formula  symmetry  case  theory  remark  result  measured
K4HfSe4  P42/nmc  neutral Se vacancy  r2SCAN+rVV10  -  change in total supercell magnetisation on introducing a vacancy 0.00 μB  -
Ca2Pt3Ga  R-3m  neutral vacancy on the platinum sublattice (V_Pt)  r²SCAN  -  change in total supercell magnetisation on introducing a vacancy 0.00 μB  -
GeS2  I-42d  interstitial hydrogen atom (H_i)  r2SCAN, against HSE06's band edges  -  donor ionization energy ΔE_D from the conduction band edge 1.44 eV; depth of the deepest CTL from the closest band edge 1.44 eV; acceptor level position above E_v 2.26 eV; defect formation energy of interstitial hydrogen in the +1 charge state for E_F at the top of the valence band -0.44 eV  -
Zn3BeO4  I-42m  (110) surface  HSE06, as a correction to r2SCAN+rVV10  -  HSE06 ionisation potential (IP) 7.15 eV; HSE06 electron affinity of the most stable surface 3.75 eV  -
YWN3  C2/c  -  r²SCAN  -  total (electronic + ionic) dielectric constant ε_0 for screening of a point charge 14.9  -
Li2Ba5W3O15  P63mc  -  r²SCAN  with most of the surface rearranged  average surface energy of the equilibrium crystal shape 0.64 J m⁻²; fractional area of the dominant set of symmetry-equivalent faces on the Wulff polyhedron 38 %; degree of flatness of the equilibrium particle shape 1.095; equilibrium morphology sphericity 0.86; E_form (5 nm NP) -2.779 eV/atom  -
MnVO4  Imma  u: Mn 0  r2SCAN+U with 0 eV on Mn  -  η_OER 0.77 V; free energy change from *OH to *O 2.00 eV; OH* binding free energy ΔG_OH 1.12 eV  -
Mg7Ni16GaO32  I-42m  -  r2SCAN+U  -  D_calc 5.03 g/cc; energy above the convex hull of competing phases 41 meV/atom; D(E_F) 0.16 per eV per atom  -
CsCl-type LaAg  -  (110) surface plane  RPBE  -  ΔE_O (RPBE) -2.64 eV  -
Ca5Si3  I4/mcm  -  r²SCAN  -  average volume per atom 26.9 Å3/atom  volume = 27.13 Å³/atom (diffraction)
FeAlSn  I4mm  -  r²SCAN  -  largest atomic magnetic moment 1.82 μB; magnetic polarization J 0.00 T; magnitude of the spin polarization at the Fermi level 0.00 %; energy gain of the FM state over the most stable alternative spin configuration -54 meV per magnetic atom  -
Be2C  Fm-3m  -  HSE06  -  formation energy from the elements -0.30 eV/atom  formation enthalpy = -28 kcal/mol (298 K)